Q: What does HSE give for a sheet of BiSbS3?
A: The theoretical widest DOS gap near the Fermi level E<sub>F</sub> is 1.427 eV and the theoretical energy of the lowest unoccupied state relative to the highest occupied state is 1.427 eV.

Q: What does RPBE give for the (111) surface of Al<sub>3</sub>Ag (Pm-3m) (18.8 Å slab) (remark: doubtful: it includes the strain energy of another functional's geometry)?
A: The surface energy σ is 0.52 J m-2.

Q: What does GGA-PBE give for the (100) surface of PtCu<sub>6</sub> (C2/m) (8.6 Å slab)?
A: The surface energy σ is 1.36 J m-2.

Task: estimate the PBE+D3(BJ) result for a 2D slab of WMoS<sub>2</sub>Se<sub>2</sub> (Cm) (layer count 1).
Answer: cleavage energy E<sub>cl</sub> 0.58 J m-2

Task: estimate the HSE06@PBE result for the (110) surface of B1 SrS (8.5 Å slab).
Answer: electron affinity 1.75 eV

Q: What does SCAN give for Ga2TeSe (P-6m2) (remark: doubtful: it includes the strain energy of another functional's geometry)?
A: The formation energy per atom is -0.46 eV/atom.

Q: What does HSE06@PBE give for the (10-10) surface of wurtzite ZnO (P63mc) (5.7 Å film)?
A: The theoretical band gap E<sub>g</sub> is 2.96 eV.
In experiments on bulk ZnO (wurtzite, P63mc), the band gap is 3.2 eV.

Task: estimate the DFT-LDA result for the (001) surface of B1 RbCl (6.7 Å slab).
Answer: theoretical band gap E<sub>g</sub> 4.59 eV
As measured, bulk RbCl (Fm-3m) has a band gap of 8.3 eV.

Q: What does PBE+D3(BJ) give for a sheet of SbGaSe2Te (R3m) (2 layers)?
A: The cleavage energy E<sub>cl</sub> is 0.50 J m-2.

Task: estimate the revPBE result for GaPN<sub>2</sub>O (Cm).
Answer: formation energy per atom -0.74 eV/atom

Task: estimate the GGA-PBEsol result for NiFe (R-3m).
Answer: V/N 10.8 Å3/atom
In the lab, NiFe (P4/mmm) shows a volume of 11.49 Å³/atom (diffraction).

Q: What does WC give for ordered Sc<sub>0.5</sub>Al<sub>0.5</sub>N (I4<sub>1</sub>/amd)?
A: The theoretical band gap E<sub>g</sub> is 0.88 eV.

Q: What does revTPSS give for In<sub>2</sub>AlBO<sub>6</sub> (R32)?
A: The electron effective mass is 0.31 m0.

Task: estimate the r²SCAN result for a neutral silicon vacancy defect (next to 2 Si, 4 Ti and 2 Zr) in ordered Zr<sub>0.25</sub>Ti<sub>0.75</sub>Si<sub>2</sub> (Amm2) (supercell of 36 atoms).
Answer: density of states within about 0.4 eV of the Fermi energy 0.285 states/eV per atom

Task: estimate the SevenNet-0 (machine-learned potential) result for TaNbN2 (P-6m2).
Answer: VRH shear modulus G 152.1 GPa, Hill Young's modulus E<sub>H</sub> 395.0 GPa, elastic stiffness c11 477.0 GPa, elastic stiffness c12 211.0 GPa, elastic stiffness c13 216.6 GPa and elastic stiffness c33 767.0 GPa

Task: estimate the rev-vdW-DF2 result for a neutral carbon vacancy defect in rock-salt NbC (Fm-3m) (32-atom cell, Nb-rich growth conditions) (remark: doubtful: it includes the strain energy of another functional's geometry).
Answer: energy of formation -0.93 eV

Q: What does GGA-PBE give for YScTa<sub>2</sub>O<sub>8</sub> (P2) (remark: doubtful)?
A: The electron effective mass is 1.81 m0.

Task: estimate the r²SCAN result for the (110) surface of zinc-blende Si<sub>0.5</sub>Ge<sub>0.5</sub> (H-capped slab of thickness 7.9 Å).
Answer: electron affinity 3.24 eV

Task: estimate the GGA-PBEsol result for the (110) surface of TiPdSi<sub>2</sub> (Pmc2<sub>1</sub>) (8.8 Å slab).
Answer: work function φ 4.54 eV

Task: estimate the r²SCAN result for RuCoCu<sub>2</sub> (P3m1) (remark: doubtful: it includes the strain energy of another functional's geometry).
Answer: formation energy per atom 0.18 eV/atom

Q: What does GGA-PBE give for LiNaAg<sub>2</sub>O<sub>2</sub> (C2/c)?
A: The avg. distance from Ag to its 2 NNs is 2.095 Å and the avg. distance from Na to its 2 NNs is 2.313 Å.

Task: estimate the GGA-PBE result for the (11-20) surface of HgInAlO4 (R3m) (6.7 Å film).
Answer: average nearest-neighbor distance ⟨d<sub>NN</sub>⟩ 1.934 Å, film thickness t from the outermost nuclear positions 6.386 Å and shortest interatomic contact 1.770 Å

Q: What does GGA-PBE give for Co2PBr (P-6m2)?
A: The a is 3.260 Å, the cell length c is 6.296 Å, the crystal density is 6.557 g cm⁻³, the average nearest-neighbor distance ⟨d<sub>NN</sub>⟩ is 2.353 Å and the shortest interatomic contact is 2.237 Å.

Task: estimate the GGA-PBEsol result for a neutral Ga-on-Te antisite in Ga2S2Te (I41md) (30-atom cell, from the pure elements).
Answer: energy of formation 2.16 eV

Task: estimate the GGA-PBEsol result for the (10-10) surface of CoNi (R-3m) (3.5 Å slab).
Answer: work function φ 4.79 eV

Task: estimate the DFT-LDA result for the (0001) surface of Y<sub>2</sub>O<sub>3</sub> (R-3c) (7.5 Å slab).
Answer: electron affinity 1.68 eV
Experiment gives Y2O3 (Ia-3) an electron affinity of 1.84 eV.

Q: What does PBE+D3(BJ) give for a 2D slab of HfS<sub>2</sub> (P6<sub>3</sub>mc) (2 layers thick)?
A: The average nearest-neighbor distance ⟨d<sub>NN</sub>⟩ is 2.544 Å, the geometric thickness (center to center of the outermost atoms) is 8.788 Å and the average layer-to-layer distance is 5.870 Å.

Task: estimate the GGA-PBEsol result for the (110) surface of GeNiSi (F-43m) (7.8 Å film).
Answer: density of states within about 0.2 eV of the Fermi energy 0.283 states/eV per atom

Task: estimate the GGA-PBE result for the (0001) surface of alpha-Ga2O3 (R-3c) (9.1 Å film).
Answer: theoretical band gap E<sub>g</sub> 2.60 eV
In experiments on bulk Ga2O3 (α, corundum, R-3c), the band gap is 5.1 eV.

Task: estimate the PBE+D3(BJ) result for the (010) surface of LiCa4GaAs4 (Cm) (4.2 Å film).
Answer: theoretical direct band gap 1.062 eV

Q: What does GGA-PBE give for the (11-20) surface of SnGe<sub>2</sub>SeTe<sub>2</sub> (P3m1) (6.3 Å slab)?
A: The electron affinity is 4.24 eV.

Q: What does GGA-PBEsol give for B27 TiSi (remark: doubtful: it includes the strain energy of another functional's geometry)?
A: The formation energy per atom is -0.85 eV/atom.
As measured, it has a formation enthalpy of -143 kJ/mol, or -0.741 eV/atom (mass spectrometry).